compound & symmetry & case & functional & remark & calculated band gap [eV] & observed \\
\hline
cubic K2SiF6 & Fm-3m & +0.8% uniaxial strain along [001] & HSE06@PBE & - & 9.42 & unstrained K2SiF6 (Fm-3m): optical gap 9.6 eV (powder, 7.3 K, exciton peak in synchrotron VUV luminescence excitation spectrum) \\
HfSnO4 & Cmmm & - & HSE & - & 3.84 & - \\
MgPbAl$_{4}$O$_{8}$ & F$\bar{4}$3m & using the MgCdAl$_{4}$O$_{8}$ cell parameters & PBE0@PBE & - & 4.09 & - \\
ordered Sc$_{0.8}$Al$_{0.2}$N & I4/mmm & P = 5 GPa & GGA-PBE & doubtful: the gap is so narrow that the bands may be crossed or inverted & 0.05 & - \\